{"formula": "PbS2Sn", "sg": "R-3m", "xc": "PBE", "C44 [GPa]": 44.05, "ν (Hill average)": 0.255, "longitudinal wave velocity of the polycrystalline aggregate [km s⁻¹]": 3.890, "transverse sound velocity vt of the polycrystalline aggregate [km s⁻¹]": 2.231, "θD from the mean sound velocity [K]": 248.9}
{"formula": "C2SiTi", "sg": "R3m", "xc": "PET-OMAD-S (machine-learned potential)", "G_VRH [GPa]": 69.55, "polycrystalline Young's modulus (Hill) [GPa]": 184.8, "C11 [GPa]": 319.5, "C12 [GPa]": 105.4, "C13 [GPa]": 105.4, "C33 [GPa]": 346.2}
{"formula": "HfZrSe2Te2", "sg": "P2/m", "case": "-2.4% uniaxial strain along [001]", "xc": "rVV10", "average volume per atom [Å³/atom]": 28.5}
{"formula": "AgAlCo", "sg": "I4mm", "case": "uniaxially strained by -0.8% along [001]", "xc": "PET-OMAD-S (machine-learned potential)", "average volume per atom [Å³/atom]": 13.3}
{"formula": "Co3Ir3MoTi", "sg": "P-4m2", "xc": "revTPSS", "density of states within about 0.2 eV of the Fermi energy [states/eV per atom]": 0.594}
{"formula": "LaS3Y", "sg": "P3m1", "case": "uniaxial [11-20] strain of +1%, laterally clamped", "experimental value": "unstrained LaS3Y (P21/m): band gap 2.0 eV (at an unstated temperature)", "xc": "PBEsol", "theoretical minimum direct energy gap [eV]": 2.025}
{"formula": "ReSeTe3W", "sg": "P3m1", "xc": "PBE+D3(BJ)", "theoretical bandgap [eV]": 0.00}
{"formula": "HPZn2", "sg": "P-6m2", "case": "under an applied pressure of 4 GPa", "xc": "SCAN", "remark": "doubtful: the average over energy may be far from the value at the Fermi level itself, and can even change the other way", "density of states within about 0.2 eV of the Fermi energy [states/eV per atom]": 0.041}
{"formula": "Li2Nb2O3S3", "sg": "R3", "xc": "PBE", "theoretical minimum direct energy gap [eV]": 0.996}
{"formula": "beta-GaN", "experimental value": "C11 285 GPa (4.7 K, picosecond acoustics); GaN (F-43m): Young's modulus 293 GPa (film, Berkovich nanoindentation), C12 149 GPa (film, 515 nm, 295 K, surface Brillouin scattering), C44 157.7 GPa (film, 515 nm, 295 K, surface Brillouin scattering); GaN (P63mc): shear modulus 118 GPa", "xc": "GFN1-xTB (tight binding)", "G_VRH [GPa]": 54.44, "polycrystalline Young's modulus (Hill) [GPa]": 137.6, "C11 [GPa]": 147.3, "C12 [GPa]": 72.23, "C44 [GPa]": 69.86}
{"formula": "CePdSn", "sg": "F-43m", "xc": "MACE-MPA-0 (machine-learned potential)", "remark": "without LO-TO splitting", "top zone-centre optical mode [cm^-1]": 132}
{"formula": "As2Nb3Sb2Ta", "sg": "Cm", "xc": "PET-OMat-S (machine-learned potential)", "formation energy per atom [eV atom⁻¹]": -0.35}
{"formula": "ScTaPd6", "sg": "P4/mmm", "case": "+3% uniaxial strain along [110], other dimensions held", "xc": "PBE", "remark": "doubtful", "density of states within about 0.2 eV of the Fermi energy [states/eV per atom]": 0.261}
{"formula": "scheelite GeHfO4", "case": "uniaxially strained by -0.5% along [100]", "xc": "PBE", "remark": "doubtful", "orientationally averaged effective hole mass (harmonic average) [mₑ]": 1.419}
{"formula": "CCdPr3", "sg": "Pm-3m", "xc": "PBE", "formation energy per atom [eV atom⁻¹]": -0.25}
{"formula": "ordered Hf0.8Zr0.2S2", "sg": "C2/m", "xc": "SevenNet-l3i5 (machine-learned potential)", "G_VRH [GPa]": 36.01, "polycrystalline Young's modulus (Hill) [GPa]": 96.72, "ν (Hill average)": 0.343, "longitudinal wave velocity of the polycrystalline aggregate [km s⁻¹]": 4.859, "transverse sound velocity vt of the polycrystalline aggregate [km s⁻¹]": 2.376, "θD from the mean sound velocity [K]": 295.0}
{"formula": "MgO2Sn", "sg": "P4mm", "xc": "rVV10", "orientationally averaged effective hole mass (harmonic average) [mₑ]": 1.730}
{"formula": "Pb4SSeTe2", "sg": "C2/m", "case": "uniaxially strained by +0.75% along [100]", "xc": "rev-vdW-DF2", "remark": "doubtful", "CBM effective mass [mₑ]": 0.13}
{"formula": "MnPSe3", "case": "two-dimensional structure", "xc": "LDA", "remark": "not the ground state", "magnetic moment [Bohr magnetons per atom]": 0.90}
{"formula": "AgC2FeO6", "sg": "R-3", "case": "uniaxially strained by -1% along [0001]", "xc": "PBE0", "remark": "not the ground state", "magnetic moment [Bohr magnetons per atom]": 0.50}
{"formula": "rhombohedral LaFeO3", "sg": "R-3c", "case": "spins ferromagnetic", "experimental value": "LaFeO3 (Pnma): volume 12.11 Å³/atom (diffraction)", "xc": "SCAN", "remark": "doubtful", "average volume per atom [Å³/atom]": 12.0}
{"formula": "AgGe2Y2", "sg": "P4/mbm", "case": "under biaxial strain of +2% in the (100) plane, other dimensions fixed", "xc": "PBE", "ΔE vs. the undeformed cell [meV atom⁻¹]": 9.178, "mean in-plane normal stress in the tension-positive convention [GPa]": 3.423}
{"formula": "GeSi2", "sg": "Cm", "case": "under an applied pressure of 4 GPa", "xc": "PBE", "orientationally averaged effective hole mass (harmonic average) [mₑ]": 0.207}
{"formula": "ordered Si0.5Ge0.5", "sg": "P3m1", "case": "uniaxial [1-100] strain of -1.5%, laterally clamped", "experimental value": "Si0.5Ge0.5 (alloy, amorphous): optical gap 1.45 eV (film, hydrogenated a-Si,Ge:H, about 50 at.% Ge, glow discharge, Tauc plot)", "xc": "PBEsol0", "theoretical bandgap [eV]": 1.55}
{"formula": "ZrSnSSe3", "sg": "P3m1", "case": "+2.4% biaxial strain in the (0001) plane", "xc": "LDA", "ΔE vs. the undeformed cell [meV atom⁻¹]": 11.09, "mean in-plane normal stress in the tension-positive convention [GPa]": 3.175}
{"formula": "HfO5W", "sg": "Pmc21", "xc": "HSEsol", "theoretical minimum direct energy gap [eV]": 1.854}
{"formula": "Au5Cu3Sn8", "sg": "P-3m1", "xc": "PET-OMat-S (machine-learned potential)", "G_VRH [GPa]": 24.49, "polycrystalline Young's modulus (Hill) [GPa]": 65.99, "C11 [GPa]": 94.34, "C12 [GPa]": 58.42, "C13 [GPa]": 54.49, "C33 [GPa]": 131.5}
{"formula": "cubic AsGa", "experimental value": "band gap 1.42 eV (zincblende, 300 K, spectroscopic ellipsometry)", "xc": "HSE06@PBE", "theoretical bandgap [eV]": 0.86}
{"formula": "AlEu2Si6", "sg": "C2/m", "xc": "PBE+U", "average volume per atom [Å³/atom]": 20.5}
{"formula": "Al3NP2", "sg": "P3m1", "case": "biaxially strained by +1.5% in the (0001) plane", "xc": "PBE", "minimum optical phonon frequency ω_min at the Γ point (imaginary modes negative) [cm^-1]": 95.33}
{"formula": "Pd3P2S8", "sg": "P-3m1", "case": "-3% uniaxial strain along [1-100]", "experimental value": "unstrained Pd3P2S8 (P-3m1): volume 22.54 Å³/atom (diffraction)", "xc": "PET-MAD-S 1.6+D3(BJ) (machine-learned potential)", "average volume per atom [Å³/atom]": 22.4}
{"formula": "AlN6Sc2Y3", "sg": "P3m1", "xc": "PBEsol", "remark": "doubtful: it includes the strain energy of another functional's geometry", "formation energy per atom [eV atom⁻¹]": -1.72}